First-principles data

Formula; Symmetry; System; Theory; Remark; Result; lab value
Sn₂N₂S; #194; -; GGA-PBEsol; -; wavenumber of the lowest-lying optical phonon at the Brillouin zone centre (negative if imaginary) -35.77 cm⁻¹; -
hafnium niobium titanium carbide (Hf₂NbTi₃C₆); #12; -; MACE-MPA-0 (machine-learned potential); without LO-TO splitting; highest-frequency Γ mode without LO–TO splitting 690 cm⁻¹; -
ordered MoSSe₀.₇₅Te₀.₂₅; #156; biaxial ε∥ = +1.5%, (0001) plane; DFT-LDA; -; computed E_gap 0.00 eV; -
LaLuSc2O6; I-42m; -; GGA-PBE; doubtful; mh* (harmonic average over directions) 1.013 m0; -
AlB₆N₄P₃; #8; -; GGA-PBEsol; -; formation energy per atom -0.52 eV atom⁻¹; -
In; Pm-3m; at 1 GPa; vdW-DF2; -; density of states within about 0.4 eV of the Fermi energy 0.691 states/eV per atom; -
lithium indium bismuth chloride (LiInBiCl); #187; -; RPBE; -; Fermi velocity averaged over the Fermi surface 3.226 10⁵ m/s; -
orthorhombic GeS; -; biaxial ε∥ = +1.2%, (100) plane; rev-vdW-DF2; -; volume per atom 21.2 Å³/atom; unstrained GeS (Pnma): volume = 20.54 Å³/atom (diffraction)